DFT results

GaPO4 (I-4) by r2SCAN -> density 3.07 g/cm³, energy above the lowest-energy combination of other phases 7 meV per atom, cohesive energy (E_coh) 5.24 eV atom⁻¹; vs experiment: GaPO4 (trigonal, P3121): density = 3.567 g/cm³
LiCa2Zn (P4/mmm) by r2SCAN -> formation energy from the elements -0.13 eV atom⁻¹
LiPdRhF6 (P-31c) by r2SCAN -> density 5.18 g/cm³, energy above the lowest-energy combination of other phases -17 meV per atom, cohesive energy (E_coh) 3.83 eV atom⁻¹
K2CuCoCl6 (C2/m) by r2SCAN+rVV10 -> mean atomic volume 22.4 Å3/atom
YBi2O4Br (P4/mmm) by r2SCAN+rVV10 -> mean atomic volume 17.1 Å3/atom; vs experiment: volume = 17.10 Å³/atom (diffraction)
Bi2Sn2Te5 (P3m1) by r2SCAN+rVV10 -> density 7.09 g/cm³, energy above the lowest-energy combination of other phases 13 meV per atom, cohesive energy (E_coh) 2.99 eV atom⁻¹
TlInSb2O8 (C2) by r2SCAN+rVV10 -> computed Eg (direct) 0.83 eV
Cu2GaAlS4 (I-4) by r2SCANh -> computed energy gap 2.50 eV